formula  symmetry  system  functional  remark  result  measured
FeCoNi₂  Pmmm  (001) biaxial strain, ε = -3%  revPBE  -  DOS near E_F (about ±0.2 eV) 0.819 states/eV per atom; ⟨v_F⟩ 2.847 10⁵ m/s; spin polarization near the Fermi level -64.08 %; largest single-site spin moment (m_max) 2.618 Bohr magnetons  -
Ru₄Co  R3̄m  (0001) biaxial strain, ε = +2.4%  PBE  -  total magnetic moment per atom 0.3 μ_B/atom  -
hcp gold  P6₃/mmc  (112̄0) biaxial strain, ε = +0.8%  r2SCAN  -  ⟨v_F⟩ 13.66 10⁵ m/s  -
Ge2C  I-4m2  -  rVV10  doubtful  DOS near E_F (about ±0.2 eV) 0.068 states/eV per atom  -
wurtzite GaP  P63mc  +1% uniaxial strain along [11-20]  PBE  -  calculated band gap E_g 1.3 eV  GaP (P63mc): band gap = 2.19 eV (nanostructure, film, 10 K, photoluminescence excitation)
CdHgTe₂  R3m  uniaxial strain ε = +1.5% along [0001]  PBE  -  energy relative to the unstrained structure 1.185 meV/atom; uniaxial stress σ (positive in tension) 0.688 GPa  -
MgZnO₂  R3m  -  PBE  -  harmonic average of the effective mass of holes over crystal directions 0.752 m₀  -
Ge2SSe  Amm2  -  LDA  without LO-TO splitting  highest Γ-point phonon frequency 286 cm⁻¹  -
α-MoB2  P6/mmm  +2.25% shear strain between [0001] and [11-20]  SCAN  -  DOS near E_F (about ±0.2 eV) 0.470 states/eV per atom; ⟨v_F⟩ 6.767 10⁵ m/s; energy relative to the unstrained structure 1.976 meV/atom; shear stress component 3.264 GPa  -
Pb₂GeSe₃  P3̄m1  under +3.6% shear between [0001] and [11̄00]  PBEsol  -  energy relative to the unstrained structure 5.463 meV/atom; shear stress component 1.843 GPa  -
HgSe  P3121  on the lattice of HgS  WC  -  DOS near E_F (about ±0.4 eV) 0.378 states/eV per atom  -
MoReTe₄  P6̄m2  under 2 GPa pressure  rev-vdW-DF2  -  a 3.539 Å; lattice constant c 13.42 Å; density ρ 9.041 g/cm³; average nearest-neighbor distance ⟨d_NN⟩ 2.709 Å; smallest first-neighbour distance of tellurium 2.691 Å; d_max from Te to its first coordination shell 2.727 Å  -
Cd₃Se₃O₁₀  P2₁  -4.5% (010) biaxial strain, out-of-plane dimension fixed  PBE  -  calculated band gap E_g 3.3 eV  unstrained Cd3Se3O10 (P21): band gap = 4.39 eV (298 K, UV-vis diffuse reflectance)
Ga₂SiTe  P3m1  (0001) biaxial strain, ε = -1%  LDA  -  atomic volume 25 Å^3/atom  -
CdSc₂SnO₆  P3̄m1  -  MACE-MPA-0+D3(BJ) (machine-learned potential)  -  stiffness matrix element C44 17.53 GPa; ν_VRH 0.388; longitudinal wave speed c_L in a polycrystal 4.807 km s⁻¹; shear sound speed (polycrystalline) 2.059 km s⁻¹; elastic Debye temperature θ_D 293.0 K  -
PbMg₂SSe₂  P3̄m1  -  PBE  -  density ρ 5.414 g/cm³; average nearest-neighbor distance ⟨d_NN⟩ 2.786 Å; a 3.973 Å; lattice constant c 10.00 Å; mean distance between the magnesium site and the 6 closest atoms 2.735 Å  -
VNbS₄  Cmmm  (001) biaxial strain, ε = +3%  PBE  -  DOS near E_F (about ±0.2 eV) 0.687 states/eV per atom; spin polarization near the Fermi level 29.56 %; largest single-site spin moment (m_max) 0.996 Bohr magnetons; energy relative to the unstrained structure 18.91 meV/atom; average in-plane stress (tensile positive) 5.110 GPa  -
zinc-blende indium arsenide  -  -  HSEsol  -  calculated band gap E_g 0.4 eV  band gap = 0.36 eV (cubic, 300 K)
ZrTiO4  C2/m  -  PBEsol  -  effective mass of electrons 1.86 m₀  -
Co₂ZrSi₂  I4/mmm  under +2.25% shear between [100] and [001]  RPBE  -  calculated band gap E_g 0.0 eV  -
ScAlN₂  P3m1  -  r2SCAN  -  density ρ 3.351 g/cm³; average nearest-neighbor distance ⟨d_NN⟩ 1.957 Å; a 3.299 Å; lattice constant c 15.76 Å; mean distance between the scandium site and the 4 closest atoms 2.062 Å  -
Hf₂TiN₃  C2/c  -  rVV10  doubtful: it includes the strain energy of another functional's geometry  energy per atom referenced to the Immm atomic arrangement -0.723 meV/atom  -
trinickel boride (Ni₃B)  Pnma  under 12 GPa pressure  r2SCAN  -  atomic volume 9 Å^3/atom  Ni3B (Pnma) at ambient pressure: volume = 9.48 Å³/atom (293 K, diffraction)
cubic CsPbBr3  Pm-3m  -  SevenNet-l3i5 (machine-learned potential)  -  atomic volume 43 Å^3/atom  volume = 40.45 Å³/atom (diffraction)